Calculated properties

crystal, symmetry, case, method, remark, V/N [Å³/atom], experiment
alpha-quartz SiO2, P3121, +2.25% biaxial strain in the (0001) plane, Tersoff (force field), -, 14.0, unstrained SiO2 (P3221): volume 12.55 Å³/atom (diffraction)
rhombohedral ordered Ta₀.₅Nb₀.₅C, R3̄m, under biaxial strain of +1.2% in the (0001) plane, PET-OMAD-S (machine-learned potential), -, 11.1, -
cubic Fe, Fm3̄m, -, DFT (LDA), doubtful, 9.6, Fe (Im-3m): volume 11.73 Å³/atom (diffraction)
monoclinic Na₂LaYO₄, C2/m, -, DFT-r2SCAN, -, 14.9, -